First-principles data

Crystal	Symmetry	Case	Theory	Cell volume per atom [A^3/atom]	observed
rhombohedral Cl6 In2 La1 Na1	R3, #146	-	PET-MAD-S 1.6 (machine-learned potential)	32	-
PdF<sub>4</sub> (palladium tetrafluoride)	No. 43	-	DFT (r2SCAN)	12	volume 12.57 Å³/atom (diffraction)
NbMn<sub>4</sub>Cd	No. 216	-	hybrid DFT (HSE06)	18	-
AuCoP	No. 129	-	DFT (PBEsol)	14	-
Ag2HfCl2Br4	C2/m	-	SevenNet-l3i5 (machine-learned potential)	32	-
rocksalt barium oxide	No. 225	at 4 GPa	PET-OMAD-S+D3(BJ) (machine-learned potential)	19	-
Be4Zn4S7Se	P3m1	-	DFT (r2SCAN)	17	-
Ta<sub>2</sub>TiMoP<sub>4</sub>	No. 25	-	DFT (PBEsol)	15	-
ScInO<sub>3</sub>	No. 194	-	DFT (r2SCAN)	13	-
BiAlO<sub>3</sub>	No. 167	-	DFT (PBEsol)	11	-
LiCu<sub>2</sub>VS<sub>3</sub>Se	No. 8	-	r2SCAN+SOC	22	-
Ag2Ga2SSe3	R3m	-	BEEF-vdW	25	-
SrCu<sub>2</sub>O<sub>3</sub>	No. 59	ε_[001] = -0.5%, uniaxial	HSE12s	13	-
ordered CdS<sub>0.2</sub>Se<sub>0.4</sub>Te<sub>0.4</sub>	No. 160	-	rVV10	32	-
Sc<sub>3</sub>RuAg<sub>2</sub>	No. 123	-	PET-OMat-S (machine-learned potential)	19	-
8H-silicon carbide	-	ε_[0001] = +1.5%, uniaxial	GFN1-xTB (tight binding)	11	unstrained SiC (8-layer polytype, P63mc): volume 10.34 Å³/atom (diffraction)
Ca<sub>3</sub>ZnO<sub>4</sub>	No. 65	ε_[001] = -2.4%, uniaxial	MACE-MPA-0 (machine-learned potential)	13	-
ordered Ba<sub>0.5</sub>Sr<sub>0.5</sub>MgSi<sub>0.75</sub>Ge<sub>0.25</sub>	No. 107	-	DFT-LDA	26	-
Sc3C2	P-3m1	at 5 GPa	hybrid DFT (HSE06)	16	-
orthorhombic Ba2SiO4	Pnma	-	hybrid DFT (HSE06)	16	volume 15.84 Å³/atom (diffraction)
BaIn<sub>2</sub>Te<sub>3</sub>Se	No. 5	-	r2SCAN+SOC	37	-
Pd<sub>2</sub>CuAl<sub>3</sub>	No. 164	-	hybrid DFT (HSE06)	14	-
half-Heusler HfPtGe	F-43m	+3.6% uniaxial strain along [001]	PET-OMAD-S (machine-learned potential)	19	-
CdZn3Si2O8	R-3m	-	DFT (PBEsol)	10	-